First-principles data

- Mg2MoO5 (Cmcm): SevenNet-0 (machine-learned potential) (remark: without LO-TO splitting) highest Γ-point phonon frequency 806 cm-1
- VCo3Se4 (P-43m): GGA-PBEsol lowest zone-centre optic mode frequency (negative when imaginary) 84.89 cm-1
- In4Al2AsPSb4 (C2), at 3 GPa: HSE V/N 28.7 Å³/atom
- MgCd2AsClI2 (Pm): r²SCAN (remark: doubtful) reciprocal of the direction-averaged inverse hole effective mass 0.385 m₀
- Ge5SSeTe3 (Cm), +2% biaxial strain in the (001) plane: r²SCAN (remark: without LO-TO splitting) highest Γ-point phonon frequency 265 cm-1
- NaGaGeS4 (I-4): r²SCAN formation energy per atom -0.85 eV/atom
- K2TiCl6 (P-3m1): LDA V/N 23.0 Å³/atom [experiment: K2TiCl6 (Fm-3m): volume 26.08 Å³/atom (diffraction)]
- KRbLaBiSe4 (P2/m): HSE computed band gap 2.39 eV
- KRb3Sr4Bi4 (I4mm): GGA-PBEsol bulk modulus B 15 GPa
- In2Al5As5Bi2 (R3m): PET-MAD-S 1.6 (machine-learned potential) lowest zone-centre optic mode frequency (negative when imaginary) 21.77 cm-1, mean κ_lat (T = 300 K) 11.16 W/m-K, lattice contribution to the thermal conductivity normal to the c axis at 300 K 13.69 W/m-K, phonon thermal conductivity along the c-axis at 300 K 6.106 W/m-K, Tr(κ_L)/3 at 300 K with zero isotopic mass variance 11.17 W/m-K
- ReFe2In (Fm-3m), on the lattice of MnFe2In: r²SCAN (remark: doubtful) electronic density of states near the Fermi level (within about 0.2 eV) 1.424 states/eV per atom, Fermi velocity averaged over the Fermi surface 1.547 10⁵ m/s, spin polarization ratio near the Fermi energy -33.23 %, highest spin moment of any atom 2.804 μ_B
- SrO2 (Cmcm): AM05 ⟨ε_∞⟩ 2.815, long-wavelength refractive index n_∞ averaged over polarisation directions 1.678
- MgTi2C (R-3m): HSE computed band gap 0.00 eV
- In2Bi2S5 (P-3m1): r²SCAN+D3(BJ) V/N 24.3 Å³/atom
- NaLaVO4 (P4/nmm): GGA-PBEsol (remark: not the ground state) V/N 12.6 Å³/atom
- CGeSi3 (R3m): PET-MAD-S 1.6 (machine-learned potential) (remark: without LO-TO splitting) highest Γ-point phonon frequency 791 cm-1